First-principles data

Task: estimate the PBE+U result for ReMn2AlO6 [R3].
Answer: maximum site-projected spin moment 4.590 μ_B

Q: What does LDA give for a 2D slab of vanadium ditelluride (VTe2) (+0.75% in-plane uniaxial strain perpendicular to the shortest lattice vector)?
A: The maximum site-projected spin moment is 0.540 μ_B.

Q: What does LDA (VWN) give for LuGdO3 [P3m1] (lattice fixed to that of LaGdO3)?
A: The maximum site-projected spin moment is 6.887 μ_B.

Task: estimate the r2SCAN+rVV10 result for VSiO4 [I41md].
Answer: maximum site-projected spin moment 1.026 μ_B

Task: estimate the r2SCAN result for SrCrI6O18 [R3].
Answer: maximum site-projected spin moment 2.080 μ_B

Task: estimate the PBE+U result for KCr3TaO9 [Pmn2_1].
Answer: maximum site-projected spin moment 2.420 μ_B

Q: What does HSE03 give for TiVO4 [I-4m2] (relaxed from F222)?
A: The maximum site-projected spin moment is 0.889 μ_B.

Task: estimate the PBE+U result for Na4MnCu3F12 [Im-3m].
Answer: maximum site-projected spin moment 4.450 μ_B

Experiment gives NiWO4 (P2/c) an ordered moment of 2.25 μB (for Ni, by neutron diffraction, on a single crystal).
Task: estimate the PBE result for nickel tungstate (NiWO4) [P2/c] (-0.75% (001) biaxial strain).
Answer: maximum site-projected spin moment 1.548 μ_B, E_strain 1.209 meV per atom and direction-averaged in-plane stress σ_ip (positive for tension) -2.063 GPa

Q: What does HSEsol give for RbYCr2O6 [P4/mmm] (ε_[100] = -3.6%, uniaxial)?
A: The maximum site-projected spin moment is 1.814 μ_B.

Q: What does HSE06 give for TaCrN2 [P4/mmm] (+1.5% (001) biaxial strain)?
A: The maximum site-projected spin moment is 3.195 μ_B.

Task: estimate the PBE+U result for KAgCrF6 [Imma].
Answer: maximum site-projected spin moment 2.830 μ_B

Q: What does PBE+U give for K3VB2O6 [Pnnm]?
A: The maximum site-projected spin moment is 1.890 μ_B.

Measurements on LaCrO3 (Pnma) find an ordered moment of 2.8 μB (powder, for Cr, neutron diffraction).
Q: What does r2SCAN give for lanthanum chromite (LaCrO3) [Pnma]?
A: The maximum site-projected spin moment is 2.780 μ_B.

Q: What does PBE give for La3CrGeSi [Pnma]?
A: The maximum site-projected spin moment is 3.130 μ_B.

Task: estimate the r2SCAN result for MgPtMnO4 [Imma] (FM state).
Answer: maximum site-projected spin moment 3.709 μ_B

Task: estimate the HSEsol result for Bi2AlFeO6 [R3] (remark: not the ground state).
Answer: maximum site-projected spin moment 4.184 μ_B

Q: What does r2SCAN give for NaNiSi3O8 [P-1]?
A: The maximum site-projected spin moment is 2.020 μ_B.

Q: What does PBE+U give for La5Os3CoO16 [P-1]?
A: The maximum site-projected spin moment is 2.670 μ_B.

Q: What does r2SCAN give for InCr2Mn3O9 [P63cm]?
A: The maximum site-projected spin moment is 3.770 μ_B.

As measured, unstrained Mn2V2O7 (alpha, triclinic, P-1) has an ordered moment of 5.19 μB (single crystal, for Mn, 4 K, single-crystal neutron diffraction refinement).
Q: What does PBE give for beta-Mn2V2O7 [C2/m] (+3% biaxial strain in the (100) plane, other dimensions held)?
A: The maximum site-projected spin moment is 4.323 μ_B, the E_strain is 15.82 meV per atom and the direction-averaged in-plane stress σ_ip (positive for tension) is 6.537 GPa.

Experiment gives CrBr3 (R-3) an ordered moment of 2.74 μB (rhombohedral layered, for Cr, 6 K, neutron powder diffraction).
Q: What does HSEsol give for CrBr3 [R-3]?
A: The maximum site-projected spin moment is 3.114 μ_B.

Q: What does PBE+U give for Cs2Fe3CoF10 [P-1]?
A: The maximum site-projected spin moment is 3.780 μ_B.

Q: What does PBE give for Ba2NiGe3 [Fddd]?
A: The maximum site-projected spin moment is 0.000 μ_B.